{"compound": "Sr3Fe2O5", "space_group": "Immm", "method": "DFT-PBEsol", "density of states within about 0.2 eV of the Fermi energy [states/eV per atom]": 0.493, "electron spin polarization in an energy window around EF [%]": -69.66, "maximum local spin moment [Bohr magnetons]": 2.124, "experimental value": "ordered moment 2.76 μB (for Fe, at 1.4 K, by neutron diffraction, on a powder)"}
{"compound": "ordered Ge0.25Si0.75O2", "space_group": "C2, No. 5", "system": "[010] axis strained by +1.6%, remaining dimensions unchanged", "method": "DFT-PBEsol", "direction-averaged hole mass mh (harmonic mean) [m₀]": 2.416, "strain-induced change in total energy [meV atom⁻¹]": 0.485, "uniaxial normal stress (compression negative) [GPa]": 0.741}